Sc2FeAl4Si2 in I4/mmm, #139
functional: DFT (r2SCAN)
shear modulus: 65 GPa
Young's modulus: 161 GPa

ScPd2Sn2 in Pmmn, #59
functional: r2SCAN+rVV10
bulk modulus: 112 GPa

SrI2-type calcium chloride
functional: DFT (r2SCAN)
volume: 25.1 Å³ per atom
experiment: CaCl2 (Pnnm): volume = 28.09 Å³/atom (diffraction)

CuGe64 in R-3m, #166, temperature: 1200
functional: PET-MAD, by heating in classical dynamics
temperature of its mean structure's first change of symmetry in dynamics under a universal potential: 262 K

Mg2Ag5Ga3 in C2/c, #15
functional: DFT (r2SCAN)
density: 7.54 g/cm³
energy above competing phases: 32 meV/atom
cohesive energy: 2.70 eV/atom
states at Fermi level: 0.26 per eV per atom

CaY2S4(302) in Pnma, #62
functional: DFT (r2SCAN)
surface energy: 0.69 J/m²

defect chalcopyrite zinc gallium selenide
functional: HSE06 with spin-orbit coupling where it matters, averaged at 300 K, over all directions
mean hole mass in HSE06: 0.80 mₑ

ScAgAl5 in P4/mmm, #123
functional: DFT (r2SCAN)
formation energy: -0.20 eV per atom